Within PBE+D3(BJ), orthorhombic NdLaTe6 (Amm2) is found to have a density of states within about 0.2 eV of the Fermi level of 0.374 states/eV per atom, a spin polarisation near the Fermi level of 33.25 % and a largest spin moment on one atom of 3.163 μB.
Ge_Ga in beta-gallium selenide (under -0.8% of biaxial strain in the (0001) plane, 1 in 16) was studied in PBE+D3(BJ), where its lattice constant a equals 3.737 Å, its lattice constant c equals 16.14 Å, its mean distance from the doped site to its 4 nearest neighbours equals 2.537 Å and its change in volume per atom equals -0.113 %.
Within WC, a (11-20) slab of rhombohedral HgZnTe2 (R3m) (11.1 Å film) is found to have an electron affinity of 4.1 eV.
rhombohedral MgCaO2 (R-3m) was studied in HSE06@PBE, where its calculated band gap equals 6.2 eV.
The (001) surface of ZrGeO4 (I41/a) (7.9 Å film) was studied in vdW-DF-cx (remark: doubtful: it includes the strain energy of another functional's geometry), where its surface energy equals 1.4 J/m².
A (100) slab of orthorhombic WMo (Cmmm) (9.4 Å film) was studied in DFT (PBEsol), where its work function equals 4.1 eV.
Se_Hg⁰ in orthorhombic CdHgSSe (Pmm2) (32-atom cell, from the pure elements) was studied in MACE-MPA-0 (machine-learned potential), where its formation energy equals 1.5 eV.
A (0001) slab of C40 niobium disilicide (10.9 Å film) was studied in r2SCAN meta-GGA, where its density of states within about 0.2 eV of the Fermi level equals 0.732 states/eV per atom.
Within DFT (PBE), Co2FeSi (Fm-3m) is found to have a lattice constant a of 5.620 Å. When it is measured, a = 5.647 Å (L2_1 full-Heusler).
A nanosheet of Ga3TeSe2 was studied in DFT (PBE), where its electron affinity equals 3.9 eV.
In_Pt in a sheet of platinum ditelluride (14.3% In) was studied in DFT (PBE), where its work function equals 4.9 eV.
A nanosheet of orthorhombic Ge2SeTe (Pmc21) (2 layers) was studied in optB88-vdW (remark: doubtful: the cells may differ in a second way, such as a distortion that only some of them made, so their differences needn't come from the stated change), where its electron affinity equals 3.7 eV.